DFT results

DFT-r2SCAN gives orthorhombic Bi2InS4 [No. 55] an EFG tensor eigenvalue V_zz for Bi of -25.9 ×10²¹ V/m², a bismuth electric field gradient (EFG) asymmetry parameter of 0.81, a Bi quadrupolar coupling constant C_Q (absolute value) of 264 MHz, a highest Bi NQR frequency of 41.5 MHz, an EFG tensor eigenvalue V_zz for In of 1.42 ×10²¹ V/m² and an indium electric field gradient (EFG) asymmetry parameter of 0.07. Experiment gives PtTe2 (P-3m1) a volume of 24.43 Å³/atom (diffraction). r2SCAN+rVV10 gives orthorhombic PtTe2 [No. 63] an atomic volume of 24.8 Å^3/atom.